First-principles data

TiWS₂Se₂ (space group P-3m1) was studied in rVV10 (remark: without LO-TO splitting), where its highest optical phonon frequency at Γ equals 388 cm⁻¹. Within HSE03, Au₅Cu₃ (space group I4mm) (remark: without LO-TO splitting) is found to have a highest optical phonon frequency at Γ of 186 cm⁻¹. Xe (space group P6₃/mmc) was studied in PET-OMat-S+D3(BJ) (machine-learned potential) (remark: without LO-TO splitting), where its highest optical phonon frequency at Γ equals 34 cm⁻¹. Within HSE06+D3, Cl (space group Cmce) (at 6 gigapascals) (remark: without LO-TO splitting) is found to have a highest optical phonon frequency at Γ of 549 cm⁻¹. In experiments on Cl (Cmce) at ambient pressure, the highest zone-centre phonon is 540 cm⁻¹ (15 K, Raman spectroscopy). ScCuO₃ (space group R-3c) was studied in SevenNet-0 (machine-learned potential) (remark: without LO-TO splitting), where its highest optical phonon frequency at Γ equals 570 cm⁻¹. Within BEEF-vdW, LiYbTe₂ (space group R-3m) (remark: without LO-TO splitting) is found to have a highest optical phonon frequency at Γ of 258 cm⁻¹. Within SevenNet-0 (machine-learned potential), MgSnN₂ (space group R-3m) (remark: without LO-TO splitting) is found to have a highest optical phonon frequency at Γ of 480 cm⁻¹. Within GGA-PBEsol, Fe₄Cd₃Ge (space group P4/mmm) (remark: without LO-TO splitting) is found to have a highest optical phonon frequency at Γ of 262 cm⁻¹. Nb₂Rh (space group Fmmm) was studied in rev-vdW-DF2 (remark: without LO-TO splitting), where its highest optical phonon frequency at Γ equals 215 cm⁻¹. Cu2TlAlSe4 (space group I-42m) was studied in SevenNet-0 (machine-learned potential) (remark: without LO-TO splitting), where its highest optical phonon frequency at Γ equals 329 cm⁻¹. Within GGA-PBEsol, Zr₃GeP (space group Cmcm) (remark: without LO-TO splitting) is found to have a highest optical phonon frequency at Γ of 483 cm⁻¹. BaHfSb2O8 (space group P-3m1) was studied in MACE-MPA-0+D3(BJ) (machine-learned potential) (remark: without LO-TO splitting), where its highest optical phonon frequency at Γ equals 900 cm⁻¹. Within SevenNet-l3i5 (machine-learned potential), HfSn₃S₆Se₂ (space group C2) (remark: without LO-TO splitting) is found to have a highest optical phonon frequency at Γ of 299 cm⁻¹. Within HSEsol, Ti₂V₃Cu (space group R-3m) (remark: without LO-TO splitting) is found to have a highest optical phonon frequency at Γ of 356 cm⁻¹. CaCu₆Si₂ (space group P4/mmm) was studied in GGA-PBEsol (remark: without LO-TO splitting), where its highest optical phonon frequency at Γ equals 392 cm⁻¹. CdTiWO6 (space group P-31c) was studied in GGA-PBEsol (remark: without LO-TO splitting), where its highest optical phonon frequency at Γ equals 783 cm⁻¹.